Hg₃Cd₃S₅Te in P3m1 by PBEsol+D3(BJ) => theoretical energy separation between the highest filled and lowest empty states 0.000 eV
Ca₃V₂O₈ (calcium orthovanadate) in C2/m, Ca-site K (site 1 of 2), doped with 8.33% potassium by HSE06 (remark: doubtful) => net spin magnetisation per cell 0.999 μ_B
palmierite-type strontium orthovanadate, vanadium-site Ni, 1-in-4 replacement by r2SCAN (remark: doubtful) => theoretical largest energy gap near the Fermi level 1.169 eV [measured: undoped Sr3V2O8 (R-3m): band gap = 3.45 eV (powder, 295 K, UV-visible diffuse reflectance)]
KIO₃ (potassium iodate) in R3c by PBEsol => a-axis length 6.195 Å
In₅Ag in P4/mmm, In-site Mg (site 3 of 3), 1-in-20 replacement by vdW-DF2 => density of states within about 0.4 eV of the Fermi energy 0.443 states/eV per atom
GaIn₄As₂Sb₃ in Imm2 by PET-OMat-S (machine-learned potential) => θD from the mean sound velocity 208.7 K
CoIr₂Ru in I4/mmm, (100)-oriented surface, 7.5 Å thin film by PBEsol (remark: doubtful: the cells may be in different spin or electronic states, so their differences needn't come from the stated change) => spin polarization near the Fermi level -7.15 %, maximum local spin moment 1.471 μ_B
Zn₄Y₃Sr in P4/mmm, Sr-site Zr, 1-in-4 replacement by r2SCAN => substitutional energy -0.06 eV
Al₄GaInSb₆ in Cm by GAM (remark: doubtful: the gap is so narrow that the bands may be inverted) => hole effective mass (harmonic mean over directions) 0.067 mₑ
IrLa₄Se₂S in P2/m, neutral Ir-site vacancy, supercell of 32 atoms by BLYP => density of states within about 0.4 eV of the Fermi energy 0.754 states/eV per atom
Zn₃Cu₂Ta in P4/mmm by LDA => density of states within about 0.2 eV of the Fermi energy 0.355 states/eV per atom
AlCo₂Ge in P4/mmm, neutral Ge-site vacancy, vs. pure elements, 32 atoms/cell by LDA (remark: doubtful: it includes the strain energy of another functional's geometry) => formation energy E_f 1.75 eV
CuBaN in P4₂/mmc by N12 => theoretical energy separation between the highest filled and lowest empty states 0.000 eV
YRuSn3 in I4mm by r2SCAN => a-axis length 4.696 Å, c-axis length 11.04 Å
Cs2MoOBr5 in I4mm by AM05 => theoretical largest energy gap near the Fermi level 0.421 eV, theoretical energy separation between the highest filled and lowest empty states 0.421 eV
Hf2Pt2InSb in I-42d, (110) surface, 8.9 Å film by mBEEF => theoretical energy gap 0.00 eV
Ni₂Zr₂Sc in P4/mbm, (100)-oriented surface, 3.6 Å thin film by r2SCAN+rVV10 => surface energy 2.09 J/m2
K2Cu3Se4O12 in P-1, neutral Se vacancy (site 1 of 2), 42-atom cell by r2SCAN => net spin magnetisation per cell 6 μ_B, maximum local spin moment 0.708 μ_B
W2GeSi3 in P21/m, (001) surface, 7.9 Å film by r2SCAN => density of states within about 0.2 eV of the Fermi energy 0.427 states/eV per atom
ZrCuAl2 in C2/m, neutral Cu-on-Al antisite, 36-atom cell by HISS => density of states within about 0.4 eV of the Fermi energy 0.280 states/eV per atom
Zn₃As₂O₆ (zinc orthoarsenite) in P2₁/c by TM (remark: doubtful: it includes the strain energy of another functional's geometry) => heat of formation -1.37 eV atom⁻¹
ZnRh, slab cut parallel to the (110) plane, roughly 10 angstroms thick by OFR2 => work function 4.83 eV
Fe3Si in Fm-3m, Re substituting for Fe (next to 8 Fe), 1 in 24 by PBEsol => density of states within about 0.4 eV of the Fermi energy 0.843 states/eV per atom, spin polarization near the Fermi level 31.51 %, net spin magnetisation per cell 31.39 μ_B, maximum local spin moment 2.557 μ_B
ordered Sn₀.₃Ge₀.₄Si₀.₃ in Imm2 by r2SCAN => a-axis length 4.152 Å, unit cell dimension b 4.152 Å, c-axis length 29.48 Å
Ru₂Y₂BSi₂ in C2/m, B-site Cl, 1-in-4 replacement by PET-MAD-S 1.6 (machine-learned potential) => substitutional energy 0.46 eV
BiNa₂KBr₆ in R3, neutral Na-site vacancy (site 2 of 2), supercell of 30 atoms by r2SCAN => net spin magnetisation per cell 1 μ_B, maximum local spin moment 0.095 μ_B
Mg4Ta3MnN8 in R-3m, F substituting for N (next to 3 Mg and 3 Ta), 1 in 16 by r2SCAN => substitutional energy -0.03 eV
In₂BaO₄ in Fd3̄m by MS-B86bl => electron effective mass m* 0.32 mₑ
Ta2W3S5Se5 in Cm, P substituting for Se (site 1 of 5), 1 in 15 by TM (remark: doubtful: it includes the strain energy of another functional's geometry) => substitutional energy 1.32 eV
GaCoB₂O₆ in R3̄, neutral O-site vacancy, supercell of 40 atoms by HSE06 (remark: doubtful) => theoretical largest energy gap near the Fermi level 1.129 eV
SrBiCuS2Se in Cmcm by PET-MAD-S 1.6 (machine-learned potential) => heat of formation -1.04 eV atom⁻¹
AlGaZn₂La in Imm2, (100)-oriented surface, 10.5 Å thin film by PBEsol => work function 3.90 eV